derived from AMSET without the carriers' screening of phonons (r2SCAN's bands fitted to HSE06's, with spin-orbit coupling), and from the phonons' Boltzmann equation (r2SCAN) predicts that Y4C3 in I-43d has an n-type zT_max at 600 K with κ_lat extrapolated from 300 K of 0.24.
r2SCAN+rVV10 gives NaCuMo2N4 in R-3m an E_f of -0.39 eV per atom.
r2SCAN+rVV10 gives NaGaTe₂ in I4/mcm (temperature: 300) a lattice thermal conductivity along the most conductive direction at 300 K (BTE, r2SCAN) of 2.09 W/m·K, a direction-averaged phonon thermal conductivity of the isotopically pure crystal at 300 K from the Boltzmann transport equation with r2SCAN of 1.09 W/m·K, a fractional four-phonon contribution to the inverse lifetime of heat-carrying phonons at 300 K from Boltzmann transport theory at the r2SCAN level of 27.4 %, a phonon mean free path at which the normalized cumulative κL reaches 0.5 (BTE with r2SCAN, T = 300 K) of 6.5 nm, an a-axis lattice thermal conductivity at 300 K (r2SCAN, phonon BTE) of 0.57 W/m·K and a lattice thermal cond. κ_latt ∥ b (T = 300 K, r2SCAN, Boltzmann eq.) of 0.57 W/m·K.
DFT (r2SCAN) predicts that PbGdFeTiO₆ in Pc has a maximum on-site magnetic moment of 6.87 Bohr magnetons, a Js of 0.00 T and an energy advantage of parallel spin alignment over the best alternative arrangement of -13 meV per magnetic atom.
r2SCAN+rVV10 predicts that InAsS₄ in I4̄ has a mass density of 3.48 g cm⁻³, an energy above the lowest-energy combination of other phases of 84 meV atom⁻¹ and an E_coh of 3.31 eV per atom.
DD-r2SCANH with spin-orbit coupling gives ScInO₃ in R3̄ a calculated band gap of 5.85 eV.
r2SCAN+U predicts that AgCuO in Cmme has a calculated minimum direct energy gap of 0.53 eV.
DFT (r2SCAN) gives ReOs₆Ir in Pmm2 a compression modulus of 422 GPa.
DFT (r2SCAN) predicts that CrFe₃Si₄ in R3 has a mean atomic volume of 11.3 Å^3/atom.
DFT (r2SCAN) gives ZnAl2As2Te in Pmn21 an E_f of -0.58 eV per atom.
r2SCAN+rVV10 predicts that Cu₄CdZnP₁₆ in P1̄ has an E_f of -0.15 eV per atom.
DFT (r2SCAN) gives LaHS in P-6m2 a shear modulus of 53 GPa and a Young's modulus of 131 GPa.
r2SCAN+U gives CuBe₃CoO₅ in R3m a magnetization M of 0.00 μ_B/atom.
r2SCAN+rVV10 predicts that Li₁₀Bi₄Te₃ in P4/mmm has a magnetization M of 0.00 μ_B/atom.
DFT (r2SCAN) predicts that Sc₅Ta₂B₁₃ in Cmcm has a mean atomic volume of 9.9 Å^3/atom.
DFT (r2SCAN) gives Cu₃Pd₂PtO₆ in Pmna a compression modulus of 177 GPa.
r2SCAN+rVV10 predicts that AgAlSe₂ in Pna2₁ has an E_f of -0.71 eV per atom.
DD-r2SCANH with spin-orbit coupling predicts that NaTaO3 in R3c has an Eg^dir − Eg (DD-r2SCANH) of 0.00 eV.
DFT (r2SCAN) predicts that Mg₃SnN in Pm3̄m has a middle principal plasma frequency normalised by the highest of 1, a flat-surface solar absorptance of 48 %, a visible light transmission (VLT) at 200 nm film thickness of 0.00 %, a plasmonic FOM (−Re ε/Im ε) at 555 nm of 0.00, a reflectance at 555 nm of 27 % and a difference in %R between polarizations (λ = 555 nm) of 0 points.
DFT (r2SCAN) predicts that ThRu₄As₁₀P₂ in C2/m (temperature: 300) has a lattice thermal conductivity along the most conductive direction at 300 K (BTE, r2SCAN) of 5.45 W/m·K, a direction-averaged phonon thermal conductivity of the isotopically pure crystal at 300 K from the Boltzmann transport equation with r2SCAN of 5.35 W/m·K, a fractional four-phonon contribution to the inverse lifetime of heat-carrying phonons at 300 K from Boltzmann transport theory at the r2SCAN level of 7.6 %, a phonon mean free path at which the normalized cumulative κL reaches 0.5 (BTE with r2SCAN, T = 300 K) of 20.0 nm, an a-axis lattice thermal conductivity at 300 K (r2SCAN, phonon BTE) of 5.07 W/m·K and a lattice thermal cond. κ_latt ∥ b (T = 300 K, r2SCAN, Boltzmann eq.) of 5.30 W/m·K.
DFT (r2SCAN) predicts that V₃B₇ in C2/m has a mean atomic volume of 8.0 Å^3/atom.
Boltzmann equation in r2SCAN+U gives Ag₂TiO₃ in P1̄ (temperature: 300) a mean phonon thermal conductivity κph at 300 K calculated using r2SCAN with a Hubbard U correction of 0.85 W/m·K, a smallest principal value of the lattice thermal conductivity tensor at 300 K from the Boltzmann transport equation with r²SCAN+U of 0.62 W/m·K, a κ_lat anisotropy ratio (max/min) at 300 K from BTE calculations using r2SCAN with a Hubbard U correction of 1.73, an average phonon linewidth-to-frequency ratio at 300 K from the Boltzmann transport equation with r2SCAN+U of 7.97 % and a coherence fraction κC/κL at 300 K (r2SCAN+U, BTE) of 58.52 %.
DFT (r2SCAN) gives Ba₃PbNiCrRe₂O₁₂ in R3m a calculated band gap of 0.00 eV.
G₀W₀@r2SCAN gives KTeO3 in I4 (gap: G0W0) a calculated G0W0 direct quasiparticle gap of 2.99 eV.
r2SCAN+rVV10 gives sulvanite Cu₃VS₄ in P4̄3m (temperature: 300, grain: 50) a lattice thermal conductivity κL in the c direction at 300 K from the phonon BTE with the r2SCAN functional of 10.85 W/m·K and a r²SCAN+vdW ratio κph(50 nm grains)/κph(bulk) at 300 K of 28 %.
DFT (PBEsol) gives a Rh₅Si₃(101) slab in Pbam a surface formation energy of 2.30 J/m².
r2SCAN+rVV10 predicts that KYTe₂ in R3̄m has a magnetization M of 0.00 μ_B/atom.
HSEsol gives Ta2VO6 in P42/mnm a mean atomic volume of 11.3 Å^3/atom. In experiments on it, the volume is 11.05 Å³/atom (diffraction).
hybrid DFT (HSE06) gives VF₂ in Pbcn a mean atomic volume of 12.3 Å^3/atom. Experimentally, VF2 (P42/mnm) has a volume of 12.44 Å³/atom (diffraction).
DFT (r2SCAN) gives Ta₂Zn₃Al₁₄Si in R3̄m a middle principal plasma frequency normalised by the highest of 1, a flat-surface solar absorptance of 26 %, a visible light transmission (VLT) at 10 nm film thickness of 11 %, a plasmonic FOM (−Re ε/Im ε) at 633 nm of 0.40, a reflectance at 633 nm of 69 % and a difference in %R between polarizations (λ = 633 nm) of 2 points.
DFT (r2SCAN) predicts that CaInSi in P3m1 has an E_f of -0.36 eV per atom.
DFT (r2SCAN) predicts that In4Ge4O13F in F-43m has a difference in %R between polarizations (λ = 633 nm) of 0 points, a mean interband contribution to Im ε between 800 and 2500 nm of 0.6, a mean absorption cross section per unit volume of a small sphere in water at wavelengths from 700 to 1350 nm of 11.7 μm² per μm³ and a mean absorption cross section per unit volume of a small sphere in water at wavelengths from 400 to 700 nm of 2.0 μm² per μm³.